r2SCAN+D4 predicts that KTP-type rubidium titanyl phosphate has an isotropic shear modulus of 56.3 GPa, an isotropic Young's modulus of 140 GPa, an isotropic Poisson's ratio of 0.245, an elastic constant C11 of 170 GPa, an elastic constant C12 of 45.2 GPa and an elastic constant C13 of 50.7 GPa.
r2SCAN+rVV10 gives FeTi [Pm$\bar{3}$m, cubic] an isotropic shear modulus of 119 GPa, an isotropic Young's modulus of 302 GPa, an isotropic Poisson's ratio of 0.262, an elastic constant C11 of 434 GPa, an elastic constant C12 of 99.8 GPa and an elastic constant C13 of 99.8 GPa. When FeTi (Pm-3m) is measured, the C11 is 310 GPa (B2 (CsCl type), ultrasonic resonance and velocity) and the C12 is 86 GPa (B2 (CsCl type), ultrasonic resonance and velocity).
rVV10 gives L12 Rh$_{3}$Zr [Pm$\bar{3}$m, cubic] an isotropic shear modulus of 108 GPa, an isotropic Young's modulus of 275 GPa, an isotropic Poisson's ratio of 0.276, an elastic constant C11 of 304 GPa, an elastic constant C12 of 154 GPa and an elastic constant C13 of 154 GPa.
vdW-DF-cx gives AuAgTe$_{4}$ [P2/c, monoclinic] an isotropic shear modulus of 23.6 GPa, an isotropic Young's modulus of 59.3 GPa, an isotropic Poisson's ratio of 0.257, an elastic constant C11 of 67.3 GPa, an elastic constant C12 of 33.6 GPa and an elastic constant C13 of 23.9 GPa.
vdW-DF3-opt2 predicts that zircon-type holmium phosphate has an isotropic shear modulus of 67.1 GPa, an isotropic Young's modulus of 176 GPa, an isotropic Poisson's ratio of 0.311, an elastic constant C11 of 294 GPa, an elastic constant C12 of 32.0 GPa and an elastic constant C13 of 101 GPa. Experimentally, HoPO4 (I41/amd) has a Young's modulus of 170 GPa (polycrystal, 98% dense) and a Poisson's ratio of 0.299 (polycrystal, 98% dense).
r2SCAN0 predicts that spinel zinc ferrite [Fd$\bar{3}$m, cubic] has an isotropic shear modulus of 84.4 GPa, an isotropic Young's modulus of 222 GPa, an isotropic Poisson's ratio of 0.316, an elastic constant C11 of 279 GPa, an elastic constant C12 of 162 GPa and an elastic constant C13 of 162 GPa. In experiments on it, the shear modulus is 62.5 GPa (single crystal, Hill average of ultrasonic elastic constants of Watanabe et al.), the C11 is 233.8 GPa (single crystal, 0 K, ultrasound velocity) and the C12 is 140.8 GPa (single crystal, ultrasonic).
LAK gives zinc-blende boron phosphide [F$\bar{4}$3m, cubic] an isotropic shear modulus of 181 GPa, an isotropic Young's modulus of 399 GPa, an isotropic Poisson's ratio of 0.101, an elastic constant C11 of 369 GPa, an elastic constant C12 of 65.5 GPa and an elastic constant C13 of 65.5 GPa. Measurements on it find a shear modulus of 157 GPa (polycrystal, derived from nanoindentation modulus and X-ray bulk modulus), a Young's modulus of 324 GPa, a Poisson's ratio of 0.19, a C11 of 315 GPa (zincblende) and a C12 of 100 GPa (293 K).
RPBE gives L12 AlZr$_{3}$ an isotropic shear modulus of 53.7 GPa, an isotropic Young's modulus of 136 GPa, an isotropic Poisson's ratio of 0.262, an elastic constant C11 of 142 GPa, an elastic constant C12 of 71.6 GPa and an elastic constant C13 of 71.6 GPa. In the lab, AlZr3 (Pm-3m) shows a Young's modulus of 135 GPa (L1_2).
PBE+D3 gives layered lithium cobalt oxide [R$\bar{3}$m, rhombohedral] an isotropic shear modulus of 93.1 GPa, an isotropic Young's modulus of 233 GPa, an isotropic Poisson's ratio of 0.253, an elastic constant C11 of 363 GPa, an elastic constant C12 of 106 GPa and an elastic constant C13 of 73.3 GPa. As measured, LiCoO2 (R-3m) has a shear modulus of 80 GPa (pulse-echo ultrasound), a Young's modulus of 191 GPa (nanoindentation) and a Poisson's ratio of 0.24 (pulse-echo ultrasound).
rVV10 predicts that NaCl-type ytterbium phosphide has an isotropic shear modulus of 40.3 GPa, an isotropic Young's modulus of 101 GPa, an isotropic Poisson's ratio of 0.256, an elastic constant C11 of 168 GPa, an elastic constant C12 of 19.6 GPa and an elastic constant C13 of 19.6 GPa. Experiment gives it a C11 of 270.3 GPa (NaCl structure, single crystal, Brillouin scattering) and a C12 of 150.4 GPa (NaCl structure, single crystal, Brillouin scattering).
HSE predicts that rock-salt cesium fluoride has an isotropic shear modulus of 10.0 GPa, an isotropic Young's modulus of 26.1 GPa, an isotropic Poisson's ratio of 0.304, an elastic constant C11 of 40.4 GPa, an elastic constant C12 of 13.1 GPa and an elastic constant C13 of 13.1 GPa. Measurements on CsF (Fm-3m) find a shear modulus of 9.61 GPa (NaCl structure, polycrystal, 298 K, Voigt-Reuss-Hill average of single-crystal constants, from single-crystal elastic constants), a Young's modulus of 25.41 GPa (NaCl structure, polycrystal, 298 K, Voigt-Reuss-Hill average of single-crystal constants, from single-crystal elastic constants), a Poisson's ratio of 0.323 (NaCl structure, polycrystal, 298 K, Voigt-Reuss-Hill average of single-crystal constants, from single-crystal elastic constants), a C11 of 44.06 GPa (NaCl structure) and a C12 of 13.8 GPa (NaCl structure).
B3LYP predicts that α-AlLiSi$_{2}$O$_{6}$ has an isotropic shear modulus of 76.4 GPa, an isotropic Young's modulus of 193 GPa, an isotropic Poisson's ratio of 0.262, an elastic constant C11 of 212 GPa, an elastic constant C12 of 83.6 GPa and an elastic constant C13 of 105 GPa. In experiments on it, the shear modulus is 72 GPa (spodumene, single crystal, 298 K, isotropic aggregate value) and the Poisson's ratio is 0.26 (spodumene, isotropic Voigt-Reuss-Hill average from single-crystal elastic constants). In experiments on AlLiSi2O6 (keatite type, P41212), the Young's modulus is 118 GPa (ceramic).
vdW-DF2 gives rock-salt barium oxide an isotropic shear modulus of 36.1 GPa, an isotropic Young's modulus of 91.7 GPa, an isotropic Poisson's ratio of 0.270, an elastic constant C11 of 115 GPa, an elastic constant C12 of 42.4 GPa and an elastic constant C13 of 42.4 GPa. Experiment gives it a shear modulus of 36.7 GPa (rock salt, 280 K, adiabatic, Hill average of single-crystal constants, ultrasonic pulse), a Poisson's ratio of 0.297 (isotropic average of measured elastic constants), a C11 of 121 GPa (rocksalt) and a C12 of 48.1 GPa (single crystal, 293 K, ultrasonic).
r2SCAN0 predicts that half-Heusler titanium cobalt antimonide has an isotropic shear modulus of 76.6 GPa, an isotropic Young's modulus of 169 GPa, an isotropic Poisson's ratio of 0.107, an elastic constant C11 of 185 GPa, an elastic constant C12 of 15.3 GPa and an elastic constant C13 of 15.3 GPa. As measured, TiCoSb (F-43m) has a Young's modulus of 196 GPa (half-Heusler, polycrystal, spark plasma sintered, PEM).
LDA predicts that rock-salt europium telluride has an isotropic shear modulus of 29.1 GPa, an isotropic Young's modulus of 71.6 GPa, an isotropic Poisson's ratio of 0.229, an elastic constant C11 of 125 GPa, an elastic constant C12 of 3.5 GPa and an elastic constant C13 of 3.5 GPa. Experiment gives EuTe (Fm-3m) a C11 of 93.6 GPa (single crystal, 77.6 K, ultrasonic velocities) and a C12 of 6.7 GPa (single crystal, 77.6 K, ultrasonic velocities).
LAK gives sursassite Mn$_{2}$Al$_{3}$Si$_{3}$O$_{14}$H$_{3}$ an isotropic shear modulus of 84.0 GPa, an isotropic Young's modulus of 211 GPa, an isotropic Poisson's ratio of 0.257, an elastic constant C11 of 234 GPa, an elastic constant C12 of 92.2 GPa and an elastic constant C13 of 89.4 GPa.
LDA predicts that IrEuGe$_{3}$ [I4mm, tetragonal] has an isotropic shear modulus of 47.6 GPa, an isotropic Young's modulus of 125 GPa, an isotropic Poisson's ratio of 0.314, an elastic constant C11 of 186 GPa, an elastic constant C12 of 58.2 GPa and an elastic constant C13 of 84.7 GPa.
PBE0 gives Re$_{2}$C [P6$_{3}$/mmc, hexagonal] an isotropic shear modulus of 305 GPa, an isotropic Young's modulus of 747 GPa, an isotropic Poisson's ratio of 0.225, an elastic constant C11 of 814 GPa, an elastic constant C12 of 252 GPa and an elastic constant C13 of 222 GPa.
B3LYP predicts that chalcopyrite zinc silicon phosphide [I$\bar{4}$2d, tetragonal] has an isotropic shear modulus of 58.3 GPa, an isotropic Young's modulus of 142 GPa, an isotropic Poisson's ratio of 0.215, an elastic constant C11 of 139 GPa, an elastic constant C12 of 51.3 GPa and an elastic constant C13 of 57.2 GPa.
HSE06+D3 predicts that corundum-type vanadium sesquioxide has an isotropic shear modulus of 99.1 GPa, an isotropic Young's modulus of 261 GPa, an isotropic Poisson's ratio of 0.317, an elastic constant C11 of 366 GPa, an elastic constant C12 of 164 GPa and an elastic constant C13 of 180 GPa. In the lab, it shows a shear modulus of 81.2 GPa (α-Al2O3 type (trigonal), single crystal, 298 K, Hill average, ultrasonic pulse), a Poisson's ratio of 0.294 (α-Al2O3 type (trigonal), single crystal, 298 K, Hill average, ultrasonic pulse), a C11 of 216 GPa (trigonal, single crystal, 293 K, ultrasonic), a C12 of 71 GPa (trigonal, single crystal, 293 K, ultrasonic) and a C13 of 148 GPa (trigonal, single crystal, 293 K, ultrasonic).
rVV10 gives Pb5Ge3O11 [P3] an isotropic shear modulus of 22.7 GPa, an isotropic Young's modulus of 57.6 GPa, an isotropic Poisson's ratio of 0.271, an elastic constant C11 of 70.3 GPa, an elastic constant C12 of 27.7 GPa and an elastic constant C13 of 22.0 GPa. In the lab, Pb5Ge3O11 (P3) shows a shear modulus of 23.82 GPa (trigonal, single crystal, 298 K, Hill average of single-crystal constants, adiabatic, ultrasonic pulse), a Poisson's ratio of 0.249 (trigonal, single crystal, 298 K, Hill average of single-crystal constants, adiabatic, ultrasonic pulse), a C11 of 68 GPa (298 K, ultrasonic), a C12 of 25.7 GPa (298 K, ultrasonic) and a C13 of 17.9 GPa (298 K, ultrasonic pulse superposition).
GGA-PBEsol gives ZnWO4 [P2/c] an isotropic shear modulus of 54.4 GPa, an isotropic Young's modulus of 146 GPa, an isotropic Poisson's ratio of 0.345, an elastic constant C11 of 232 GPa, an elastic constant C12 of 112 GPa and an elastic constant C13 of 122 GPa.
PBE+D3 gives hexagonal pentatitanium trisilicide an isotropic shear modulus of 104 GPa, an isotropic Young's modulus of 254 GPa, an isotropic Poisson's ratio of 0.223, an elastic constant C11 of 308 GPa, an elastic constant C12 of 122 GPa and an elastic constant C13 of 58.0 GPa. Experimentally, it has a shear modulus of 96 GPa (single crystal, Hill average of elastic constants measured by resonance), a Young's modulus of 225 GPa (Mn5Si3 type), a Poisson's ratio of 0.22 (hexagonal D88 (Mn5Si3 type), single crystal, derived from measured single-crystal elastic constants), a C11 of 285 GPa (hexagonal Ti5Si3, 298 K), a C12 of 106 GPa (single crystal, rectangular parallelepiped resonance) and a C13 of 53.4 GPa (single crystal, rectangular parallelepiped resonance).
PBE0 predicts that chalcopyrite zinc germanium arsenide has an isotropic shear modulus of 44.0 GPa, an isotropic Young's modulus of 109 GPa, an isotropic Poisson's ratio of 0.240, an elastic constant C11 of 111 GPa, an elastic constant C12 of 48.5 GPa and an elastic constant C13 of 50.3 GPa.